GLLB-SC gives ordered W0.5Mo0.5Te2 in P-6m2, no. 187 a calculated bandgap of 1.10 eV. optB88-vdW predicts that TiMoS4 in Cm, no. 8 has a formation energy of -1.18 eV per atom. optB86b-vdW predicts that half-Heusler HfNiSi (remark: without LO-TO splitting) has a highest Γ-point phonon frequency of 305 cm⁻¹. MACE-MPA-0+D3(BJ) (machine-learned potential) predicts that WMoS2Te2 in P-6m2 (+0.75% shear strain between [11-20] and [0001]) has an energy difference ΔE with respect to the unstrained lattice of 0.052 meV atom⁻¹ and a shearing stress of 0.099 GPa. PBE0@PBE predicts that H2TeO4 in P2_12_12_1, no. 19 (-1.5% biaxial strain in the (001) plane) has a calculated direct band gap of 4.370 eV. PBE gives WZn3 in Pm-3m an elastic stiffness coefficient c44 of 120.1 GPa, a polycrystalline Poisson's ratio ν (Hill average) of 0.264, a longitudinal wave speed c_L in a polycrystal of 5.150 km/s, an isotropic aggregate V_S of 2.915 km/s and a Debye temperature from elastic constants of 398.8 K. PBEsol predicts that Rb4MoS4 in P-43m, no. 215 has a cell volume per atom of 31.9 Å3/atom. r2SCAN gives tetragonal LiH2N (-1.5% biaxial strain in the (110) plane) (remark: without LO-TO splitting) a highest Γ-point phonon frequency of 3515 cm⁻¹. When unstrained LiH2N (I-4) is measured, the highest zone-centre phonon is 3310 cm⁻¹ (powder, FT-IR transmission). PBE gives olivine LiCoPO4 (+3% uniaxial strain along [010]) a cell volume per atom of 10.3 Å3/atom. In experiments on unstrained LiCoPO4 (Pnma), the volume is 10.12 Å³/atom (298 K, diffraction). PBEsol gives GeBi2SeTe3 in Imm2 a cell volume per atom of 31.7 Å3/atom. HSE06 gives PbCd2Te3 in Imm2 a calculated bandgap of 1.82 eV. PBEsol gives Cs4RhCuC4 in P-3m1, no. 164 (+4.5% biaxial strain in the (11-20) plane) a cell volume per atom of 29.4 Å3/atom. r2SCAN predicts that TiSn3Se8 in R-3m, no. 166 has a cell volume per atom of 26.3 Å3/atom. PBE gives ZrO2 in P42/nmc an average electron effective mass of 0.82 m_0. PET-MAD-S 1.6 (machine-learned potential) predicts that VMoZn6 in P4/mmm (+0.8% biaxial strain in the (100) plane) has a cell volume per atom of 13.8 Å3/atom. PET-OMat-S+D3(BJ) (machine-learned potential) predicts that VAsO5 in Pmn21 has a cell volume per atom of 13.2 Å3/atom. Measurements on VAsO5 (P21/c) find a volume of 11.92 Å³/atom (298 K, diffraction). CHGNet 0.3.0 (machine-learned potential) gives Li3Ti8O16 in P-4m2, no. 115 (+3% uniaxial strain along [001]) an energy difference ΔE with respect to the unstrained lattice of 2.061 meV atom⁻¹ and a tension-positive uniaxial stress of 1.982 GPa. PBEsol predicts that RbH8InN4 in P4/n (-1.5% biaxial strain in the (001) plane) has a strain along the (001) plane normal of 1.206 %. RPBE gives an atomically thin sheet of Sn3SSe5 (remark: doubtful) a VBM depth below vacuum of 6.03 eV. rev-vdW-DF2 predicts that Tl4C2Ge in R3m, no. 160 has a ρ_calc of 9.403 g/cm^3, a mean nearest-neighbour distance of 2.531 Å, an a of 3.706 Å, a lattice constant c of 40.71 Å and a mean distance between the Tl site and its first-shell neighbors of 2.472 Å. WC gives a sheet of BiInSeTe2 a calculated direct band gap of 0.792 eV. PET-OMat-S (machine-learned potential) gives FeZn in Pm-3m, no. 221 (remark: doubtful: the cell is unstable against strain in DFT) an elastic stiffness coefficient c11 of 59.96 GPa, an elastic stiffness coefficient c12 of 126.5 GPa and an elastic stiffness coefficient c44 of 100.4 GPa. PBEsol predicts that KCuTiN2 in P-4m2, no. 115 (+1% biaxial strain in the (001) plane, other dimensions held) has a lowest Γ-point phonon frequency excluding acoustic modes (imaginary reported as negative) of 87.87 cm⁻¹. GFN1-xTB (tight binding) gives Si3C2 in R3m (-4.5% biaxial strain in the (0001) plane, other dimensions held) an average DOS within approximately ±0.2 eV of the Fermi level of 0.156 states/eV per atom. PET-MAD-S 1.6 (machine-learned potential) predicts that ordered Si0.5Ge0.5 in P6_3mc, no. 186 (started as P63mc) has a cell volume per atom of 21.4 Å3/atom. PBE predicts that AgSbV2O6 in R3, no. 146 has a cell volume per atom of 13.2 Å3/atom. LAK predicts that VNbO4 in Cmmm, no. 65 (+3% biaxial strain in the (001) plane) has a calculated bandgap of 0.00 eV. MACE-MPA-0 (machine-learned potential) gives MnNiAs in Pmm2, no. 25 a formation energy of -0.20 eV per atom. PW91 gives AuNiS2 in R-3m, no. 166 (remark: doubtful: it includes the strain energy of another functional's geometry) a formation energy of -0.22 eV per atom. PBE gives an atomically thin sheet of Sc2BiSbSe4Te2 (remark: doubtful) an EA of 3.22 eV. r2SCAN gives ordered Ge0.2Sn0.8 in R-3m, no. 166 an average DOS within approximately ±0.2 eV of the Fermi level of 0.042 states/eV per atom. r2SCAN+D3(BJ) predicts that Bi2O2Se in I4/mmm, no. 139 (at 1.5 GPa) has a hole effective mass m_h* harmonically averaged over directions of 0.519 m_0. Experimentally, Bi2O2Se (I4/mmm) at ambient pressure has a hole mass of 2.41 m_e (single crystal, longitudinal, ARPES).